Computed values

Ca8Ni3Pt (space group Pm), -1.6% uniaxial deformation along [001] by r²SCAN -> unit cell dimension a 5.990 Å, b-axis length 4.060 Å, c 14.34 Å, crystal density 3.295 g/cc, average nearest-neighbor distance 2.744 Å, shortest Ni nearest-neighbour distance 2.352 Å
cesium hexafluoroiodate(V) (CsIF6) (space group R-3) by PET-MAD-S 1.6 (machine-learned potential) -> GH 8.61 GPa, Young's modulus (Voigt–Reuss–Hill average) 21.40 GPa, C11 32.76 GPa, C12 8.18 GPa, C13 2.69 GPa, C33 32.33 GPa
H4Hg2As2BrCl (space group Pmm2) by MACE-MPA-0+D3(BJ) (machine-learned potential) -> frequency of the lowest Γ-point optical mode (negative values denote imaginary frequencies) -123.8 cm^-1
IrRu6 (space group R-3m) by r²SCAN -> near-Fermi-level density of states (DOS, window half-width ≈ 0.2 eV) 0.998 states/eV per atom
C4Cl4S3 (space group P-1), (001) plane strained biaxially by -1.5% by rVV10 -> volume 19.8 Å3/atom; vs lab value: unstrained C4Cl4S3 (P-1): volume 21.18 Å³/atom (180 K, diffraction)
RuIr (space group P-3m1), (0001) plane strained biaxially by -2% by r²SCAN -> mean carrier speed at the Fermi energy 5.513 10⁵ m/s, energy difference ΔE with respect to the unstrained lattice 26.11 meV atom⁻¹, mean in-plane stress σ∥ (positive = tensile) -15.80 GPa
CoPdAs (space group F-43m) by HSE (remark: doubtful: it includes the strain energy of another functional's geometry) -> formation energy per atom -0.01 eV per atom
Nb6MoCo (space group Pmmm) by MACE-MPA-0 (machine-learned potential) -> formation energy per atom -0.05 eV per atom
MgGeP2 (space group I-42d), +2% biaxial strain in the (001) plane by SCAN -> volume 22.1 Å3/atom
Cu3Ta13 (space group Amm2) by EAM (force field) -> frequency of the lowest Γ-point optical mode (negative values denote imaginary frequencies) 60.42 cm^-1
Sb5GaP5As (space group Pmm2) by r²SCAN+D3(BJ)+SOC -> calculated electronic band gap 0.00 eV
Pd3S (space group Cmcm), (010)-plane biaxial strain: +2%, cell clamped out of plane by HSE -> calculated electronic band gap 0.00 eV